When ZrRh (Pnma, no. 62) is calculated with r2SCAN, the volume is 18.1 A^3/atom. Experiment gives it a volume of 19.66 Å³/atom (diffraction). When TaCr2Mn (F-43m, no. 216) is calculated with LAK, the volume is 13.3 A^3/atom. When Ag3SbSe3 (R3c, no. 161) is calculated with r2SCAN, the volume is 25.1 A^3/atom. We ran PBEsol on VMoSi3Ge (Cm, no. 8) (+1.5% (100) biaxial strain) and found that its volume is 13.6 A^3/atom. We ran r2SCAN on Nb2Sn (Cmmm, no. 65) and found that its volume is 19.0 A^3/atom. When α-GeTe is calculated with PET-MAD-S 1.6 (machine-learned potential), the volume is 27.8 A^3/atom. Experimentally, GeTe (Fm-3m) has a volume of 27.27 Å³/atom (diffraction). When diamond cubic Sn (-1% (111) biaxial strain) is calculated with r2SCAN, the volume is 34.9 A^3/atom. Experiment gives unstrained Sn (Fd-3m) a volume of 34.19 Å³/atom (diffraction). When In3GaSe2S2 (R3m, no. 160) is calculated with PET-OMat-S+D3(BJ) (machine-learned potential), the volume is 26.4 A^3/atom. We ran PBEsol on CdCN2 (I-42d, no. 122) and found that its volume is 16.6 A^3/atom. In experiments on CdCN2 (R-3m), the volume is 13.10 Å³/atom (diffraction). When CaLaCu (Cmcm) is calculated with MACE-MPA-0 (machine-learned potential), the volume is 31.2 A^3/atom. When Hf2PbC (P63/mmc) (+1.5% biaxial strain in the (0001) plane) is calculated with HSE06, the volume is 18.3 A^3/atom. We ran r2SCAN on Zr6GaAl (P-6m2, no. 187) and found that its volume is 20.9 A^3/atom.